Simulation summary

compound  symmetry  system  functional  remark  result  experiment
Cs1 S6 Sc3 Th2  P-3m1  -  DFT (r2SCAN)  -  formation enthalpy -2.02 eV atom⁻¹  -
Ag1 In2 Li1 S4  I-4  -  DFT (r2SCAN)  -  mean atomic volume 23.7 Å3/atom  -
SrSi  P21/c  -  DFT (r2SCAN)  -  formation enthalpy -0.47 eV atom⁻¹  SrSi (Cmcm): formation enthalpy -103.4 kJ/mol (powder, 298 K, Knudsen effusion mass spectrometry and weight loss)
yttrium oxytelluride (Y2O2Te)  I4/mmm  (001) face  DFT (r2SCAN)  may be polar  γ_surf 1.63 J m-2  -